Simulation summary

PET-OMat-S (machine-learned potential) run on hexagonal MoP (molybdenum phosphide) in P63/mmc, #194 finished: G_Hill = 130.0 GPa, Hill-averaged Young's modulus = 319.3 GPa, Hill-averaged Poisson ratio = 0.228, longitudinal sound speed in the polycrystalline material = 7.131 km/s, polycrystalline shear wave velocity = 4.233 km/s, θ_D from the mean sound velocity = 572.0 K [measured: MoP (hexagonal WC-type, P-6m2): Debye temperature = 573 K (single crystal, calorimetric, specific heat)]
r2SCAN+D3(BJ) run on C2N2O3 in Pnma finished: G_Hill = 4.95 GPa, Hill-averaged Young's modulus = 12.82 GPa, Hill-averaged Poisson ratio = 0.294
MACE-MPA-0 (machine-learned potential) run on MgLi2SiS4 in I-42m finished: G_Hill = 19.69 GPa, Hill-averaged Young's modulus = 51.00 GPa, elastic stiffness constant C11 = 66.63 GPa, elastic stiffness constant C12 = 40.98 GPa, elastic stiffness constant C13 = 31.08 GPa, elastic stiffness constant C33 = 46.25 GPa
SevenNet-l3i5 (machine-learned potential) run on Cr6InP in Pm-3, on the lattice of Cr6AlP finished: G_Hill = 82.63 GPa, Hill-averaged Young's modulus = 231.4 GPa, elastic stiffness constant C11 = 585.5 GPa, elastic stiffness constant C12 = 288.5 GPa, elastic stiffness constant C44 = 54.61 GPa, Hill-averaged Poisson ratio = 0.401
PET-MAD-S 1.6 (machine-learned potential) run on trigonal AlIn5P6 in P31m, #157 finished: G_Hill = 32.87 GPa, Hill-averaged Young's modulus = 84.79 GPa, elastic stiffness constant C11 = 114.2 GPa, elastic stiffness constant C12 = 49.70 GPa, elastic stiffness constant C13 = 35.27 GPa, elastic stiffness constant C33 = 135.9 GPa
DFT (PBEsol) run on HgSnS in P21/m finished: G_Hill = 8.54 GPa, Hill-averaged Young's modulus = 22.76 GPa, Hill-averaged Poisson ratio = 0.334, longitudinal sound speed in the polycrystalline material = 2.143 km/s, polycrystalline shear wave velocity = 1.071 km/s, θ_D from the mean sound velocity = 120.5 K
PET-OMat-S (machine-learned potential) run on monoclinic CaO2Ta in C2/m, #12 finished: G_Hill = 71.70 GPa, Hill-averaged Young's modulus = 188.6 GPa, highest phonon frequency at q = 0 for the cell used in the calculation = 475.2 cm-1, Hill-averaged Poisson ratio = 0.315, longitudinal sound speed in the polycrystalline material = 5.486 km/s, polycrystalline shear wave velocity = 2.849 km/s
MACE-MPA-0 (machine-learned potential) run on Ba2IrHgN in P4/mmm finished: G_Hill = 19.36 GPa, Hill-averaged Young's modulus = 50.17 GPa, elastic stiffness constant C11 = 58.41 GPa, elastic stiffness constant C12 = 16.11 GPa, elastic stiffness constant C13 = 22.10 GPa, elastic stiffness constant C33 = 174.9 GPa
MACE-MPA-0 (machine-learned potential) run on PbLaZnNbO6 in R3 finished: G_Hill = 34.06 GPa, Hill-averaged Young's modulus = 91.13 GPa, Hill-averaged Poisson ratio = 0.338, longitudinal sound speed in the polycrystalline material = 4.375 km/s, polycrystalline shear wave velocity = 2.166 km/s, θ_D from the mean sound velocity = 302.3 K
PET-OMat-S (machine-learned potential) run on tetragonal CoMoSi in P4/nmm, #129 finished: G_Hill = 117.3 GPa, Hill-averaged Young's modulus = 301.3 GPa, E − E(Pnma) = 72.28 meV atom⁻¹, Hill-averaged Poisson ratio = 0.284, longitudinal sound speed in the polycrystalline material = 6.998 km/s, polycrystalline shear wave velocity = 3.844 km/s
PET-OMat-S (machine-learned potential) run on orthorhombic MgSe3TeZn3 in Amm2, #38 finished: G_Hill = 22.20 GPa, Hill-averaged Young's modulus = 57.85 GPa, Hill-averaged Poisson ratio = 0.303, longitudinal sound speed in the polycrystalline material = 4.094 km/s, polycrystalline shear wave velocity = 2.177 km/s, θ_D from the mean sound velocity = 244.7 K
MACE-MPA-0 (machine-learned potential) run on tetragonal AlB2InN4 in I-42m, #121 finished: G_Hill = 109.8 GPa, Hill-averaged Young's modulus = 283.3 GPa, elastic stiffness constant C11 = 307.2 GPa, elastic stiffness constant C12 = 163.8 GPa, elastic stiffness constant C13 = 177.2 GPa, elastic stiffness constant C33 = 389.4 GPa
PET-OMat-S (machine-learned potential) run on CrCo2Te4 in C2/m finished: G_Hill = 41.46 GPa, Hill-averaged Young's modulus = 97.60 GPa, Hill-averaged Poisson ratio = 0.177, longitudinal sound speed in the polycrystalline material = 3.722 km/s, polycrystalline shear wave velocity = 2.332 km/s, θ_D from the mean sound velocity = 276.4 K
DFT (PBEsol) run on triclinic HPRb in P1, #1 finished: G_Hill = 3.62 GPa, Hill-averaged Young's modulus = 9.76 GPa, Hill-averaged Poisson ratio = 0.349, longitudinal sound speed in the polycrystalline material = 2.568 km/s, polycrystalline shear wave velocity = 1.236 km/s
PET-MAD-S 1.6 (machine-learned potential) run on orthorhombic BrCsI2Sn in Pmmm, #47 finished: G_Hill = 5.49 GPa, Hill-averaged Young's modulus = 14.84 GPa, Hill-averaged Poisson ratio = 0.352, longitudinal sound speed in the polycrystalline material = 2.325 km/s, polycrystalline shear wave velocity = 1.112 km/s, θ_D from the mean sound velocity = 105.6 K
CHGNet 0.3.0 (machine-learned potential) run on tetragonal Pb (metallic lead) in I4/mmm, #139 (remark: doubtful) finished: G_Hill = 2.59 GPa, Hill-averaged Young's modulus = 7.53 GPa, Hill-averaged Poisson ratio = 0.452, longitudinal sound speed in the polycrystalline material = 1.669 km/s, polycrystalline shear wave velocity = 0.492 km/s, θ_D from the mean sound velocity = 52.52 K [measured: Pb (Fm-3m): Young's modulus = 15.9 GPa (293 K), Poisson's ratio = 0.43 (298 K), longitudinal speed of sound = 2160 m/s, or 2.16 km/s (298 K, annealed), transverse speed of sound = 0.69 km/s (298 K); Pb (fcc, Fm-3m): shear modulus = 5.59 GPa; Pb (phase not stated): Debye temperature = 88 K (14 to 573 K, calorimetric, heat capacity Debye fit)]
PET-MAD-S 1.6 (machine-learned potential) run on rhombohedral BaFSi in R-3m, #166 finished: G_Hill = 25.27 GPa, Hill-averaged Young's modulus = 65.59 GPa, Hill-averaged Poisson ratio = 0.298, longitudinal sound speed in the polycrystalline material = 4.436 km/s, polycrystalline shear wave velocity = 2.379 km/s, θ_D from the mean sound velocity = 278.7 K
PET-OMat-S (machine-learned potential) run on monoclinic Pb5Se6Sr in C2/m, #12 finished: G_Hill = 23.88 GPa, Hill-averaged Young's modulus = 61.17 GPa, Hill-averaged Poisson ratio = 0.281, longitudinal sound speed in the polycrystalline material = 3.276 km/s, polycrystalline shear wave velocity = 1.808 km/s, θ_D from the mean sound velocity = 192.5 K
SevenNet-l3i5 (machine-learned potential) run on trigonal LaNbO6Zr in P-31c, #163 finished: G_Hill = 52.75 GPa, Hill-averaged Young's modulus = 139.0 GPa, elastic stiffness constant C11 = 246.7 GPa, elastic stiffness constant C12 = 125.8 GPa, elastic stiffness constant C13 = 87.28 GPa, elastic stiffness constant C33 = 131.9 GPa
SevenNet-l3i5 (machine-learned potential) run on Al2B4PAs5 in Cm finished: G_Hill = 47.10 GPa, Hill-averaged Young's modulus = 120.7 GPa, Hill-averaged Poisson ratio = 0.281, empirically estimated Vickers hardness = 7.113 GPa, longitudinal sound speed in the polycrystalline material = 5.996 km/s, polycrystalline shear wave velocity = 3.307 km/s
DFT-LDA run on ZnPo in F-43m finished: G_Hill = 17.03 GPa, Hill-averaged Young's modulus = 45.50 GPa, elastic stiffness constant C11 = 60.62 GPa, elastic stiffness constant C12 = 39.12 GPa, elastic stiffness constant C44 = 23.17 GPa, Hill-averaged Poisson ratio = 0.336
MACE-MPA-0 (machine-learned potential) run on Mn3Ni in P-4m2 finished: G_Hill = 105.1 GPa, Hill-averaged Young's modulus = 242.1 GPa, highest phonon frequency at q = 0 for the cell used in the calculation = 255.0 cm-1, Hill-averaged Poisson ratio = 0.152, longitudinal sound speed in the polycrystalline material = 5.594 km/s, polycrystalline shear wave velocity = 3.585 km/s
SevenNet-l3i5 (machine-learned potential) run on trigonal BaGa2YZn2 in P-3m1, #164 finished: G_Hill = 16.21 GPa, Hill-averaged Young's modulus = 43.31 GPa, elastic stiffness constant C11 = 85.93 GPa, elastic stiffness constant C12 = 34.09 GPa, elastic stiffness constant C13 = 32.82 GPa, elastic stiffness constant C33 = 45.57 GPa
PET-OMat-S (machine-learned potential) run on MnPd10 in C2/m finished: G_Hill = 47.05 GPa, Hill-averaged Young's modulus = 126.4 GPa, Hill-averaged Poisson ratio = 0.343, longitudinal sound speed in the polycrystalline material = 4.208 km/s, polycrystalline shear wave velocity = 2.057 km/s, θ_D from the mean sound velocity = 277.7 K